Task: estimate the rVV10 result for monoclinic ordered Ta0.5Nb0.5C [C2/m] (remark: doubtful: it includes the strain energy of another functional's geometry).
Answer: heat of formation -0.57 eV per atom

Q: What does HSE06 give for L10 NiFe [P4/mmm] (+3.38% shear strain between [100] and [001])?
A: The computed electronic band gap is 0.00 eV.

Task: estimate the PET-OMAD-S (machine-learned potential) result for tetragonal MgSnTe2 [P4/nmm].
Answer: C44 14.39 GPa, Poisson's ratio from the Hill-averaged bulk and shear moduli 0.272, longitudinal sound speed in the polycrystalline material 3.675 km s⁻¹, S-wave velocity of the polycrystalline material 2.057 km s⁻¹ and Debye temperature ΘD from the average sound velocity 223.2 K

Task: estimate the r²SCAN+D3(BJ) result for orthorhombic VNO2F6 [Cmmm] (pressurized to 1 GPa).
Answer: mean atomic volume 11.5 A^3/atom

Q: What does GGA-PBEsol give for triclinic Ga2AlB2As5 [P1] (Cm-ordered, unlike-pair fraction 42%)?
A: The mean atomic volume is 18.8 A^3/atom.

Q: What does rev-vdW-DF2 give for monoclinic VIrSe4 [C2/m]?
A: The avg. NN distance at the Ir site (6 neighbors) is 2.514 Å.

Task: estimate the AM05 result for Hf4Zr4Mo3WIr4 [P-43m].
Answer: DOS within ~0.4 eV of EF 0.814 states/eV per atom

Q: What does r²SCAN give for tetragonal CaTiMnP2 [I-4m2] (remark: doubtful: it relaxed to a cell whose proportions differ from the given one's by over 8%)?
A: The DOS within ~0.2 eV of EF is 0.367 states/eV per atom, the degree of spin polarisation around EF is -78.40 % and the maximum site-projected spin moment is 3.458 μ_B.

Q: What does r²SCAN give for Ta2NbN3 [P-6] (-0.75% biaxial strain in the (0001) plane)?
A: The computed electronic band gap is 0.00 eV.

Q: What does r²SCAN give for orthorhombic MnRh5 [Cmmm]?
A: The magnetic moment per atom is 0.33 μB/atom.

Task: estimate the GGA-PBEsol result for CdHfNbC [P2/m].
Answer: heat of formation -0.50 eV per atom

Q: What does PBEsol+SOC give for GdCo2Ge2 [I4/mmm] (+3% shear strain between [001] and [100])?
A: The DOS within ~0.4 eV of EF is 0.754 states/eV per atom, the maximum site-projected spin moment is 6.772 μ_B and the magnitude of the largest atomic orbital magnetic moment is 0.049 μ_B.

Task: estimate the r²SCAN+D3(BJ) result for triclinic C24H15F6O8PTe8 [P-1] (remark: without LO-TO splitting).
Answer: highest Γ-point phonon frequency 3640 cm-1

Task: estimate the GGA-PBEsol result for hexagonal PdS (palladium monosulfide) [P6_3/mmc] ((0001)-plane biaxial strain: +1%).
Answer: lattice parameter a 3.623 Å, c 5.589 Å, crystallographic density Dx 7.241 g/cm³, ⟨dNN⟩ 2.515 Å, shortest Pd–neighbor distance in the first coordination shell 2.515 Å and longest Pd–neighbour distance in the first coordination sphere 2.794 Å
When unstrained PdS (tetragonal, P42/m) is measured, the density is 6.7 g/cm³ (298 K).

Q: What does r²SCAN+rVV10 give for monoclinic HfV2Se6 [C2/m] (cell parameters taken from HfPt2Se6)?
A: The magnetic moment per atom is 0.26 μB/atom.

Task: estimate the HSEsol result for CuAl8 [I4/mmm].
Answer: computed electronic band gap 0.00 eV

Q: What does r²SCAN+D3(BJ) give for trigonal ordered Ta0.5Nb0.5S0.5Se1.5 [P-3m1] (pressurized to 8 GPa)?
A: The C33 is 155.3 GPa, the C44 is 10.64 GPa and the Poisson's ratio from the Hill-averaged bulk and shear moduli is 0.350.

Task: estimate the r²SCAN+D3(BJ) result for rhombohedral SnSc6Te10 [R-3m] (under biaxial strain of +3% in the (0001) plane, other dimensions fixed).
Answer: average in-plane stress (σxx + σyy)/2 (tensile > 0) 2.533 GPa

Task: estimate the PET-OMat-S (machine-learned potential) result for Rh3Cu2Ag2 [I4mm].
Answer: configurational energy (Cmcm ordering taken as zero) -16.77 meV/atom

Task: estimate the r²SCAN+D3(BJ) result for orthorhombic SiSSe [Ima2].
Answer: effective mass of electrons 0.86 m0

Task: estimate the rSCAN result for orthorhombic CrMn2AlB4 [Pmmm] (remark: doubtful: it includes the strain energy of another functional's geometry).
Answer: heat of formation -0.33 eV per atom

Task: estimate the r²SCAN result for tetragonal Nb2Ir2GaBi [I-42d] (cell parameters taken from Nb2Co2GaBi).
Answer: incompressibility 325 GPa

Q: What does vdW-DF-cx give for La2AgSi2 [C2/m] (remark: doubtful: it includes the strain energy of another functional's geometry)?
A: The heat of formation is -0.62 eV per atom.

Task: estimate the PET-OMat-S (machine-learned potential) result for h-tungstic oxide [P6/mmm] ((11-20)-plane biaxial strain: -1%).
Answer: mean atomic volume 15.4 A^3/atom
Experiment gives unstrained WO3 (P6/mmm) a volume of 14.99 Å³/atom (diffraction).